First-principles data

Compound  Space group  Theory  Result  expt.
triclinic C30H26N12S2  P-1  r2SCAN+rVV10  avg. Bader charge (C) 0.32 e; avg. Bader charge (H) 0.14 e; avg. Bader charge (N) -1.08 e; avg. Bader charge (S) -0.10 e  -
orthorhombic CsHg2S2Cl  Pmmn  r2SCAN+rVV10  nearest-neighbour Hg–S distance 2.35 angstrom; nearest-neighbour Cs–S distance 3.38 angstrom; nearest-neighbour Cs–Cl distance 3.41 angstrom  -
monoclinic Ti2Ni3Cu2  C2/m  r2SCAN  DOS(EF) 0.44 per eV per atom  -
monoclinic CsRb2BiBr6  P2_1/c  r2SCAN+rVV10  ΔEf -1.55 eV/atom  -
C6H10Ag2I2N2S2  P-1  r2SCAN+rVV10  atomic volume 13.3 Å^3/atom  volume = 13.98 Å³/atom (293 K, diffraction)
trigonal RbNiRhBr6  P312  r2SCAN+U+rVV10  occupation n_4p per Br atom 5.4; normalized first moment of the occupied Br 4p projected density of states about the VBM -2.23 eV  -
Na3La9O3(BO3)8  P-62m  r2SCAN  C11 226 GPa; C12 84.6 GPa; C13 76.5 GPa; C33 155 GPa; C44 43.0 GPa  -
ZrPd5Pt6  Immm  r2SCAN  Fermi-level DOS projected onto Zr 4d orbitals (per eV per Zr atom) 0.22; Fermi-level DOS projected onto Pd 4d orbitals (per eV per Pd atom) 1.11; Fermi-level DOS projected onto Pt 5d orbitals (per eV per Pt atom) 1.15  -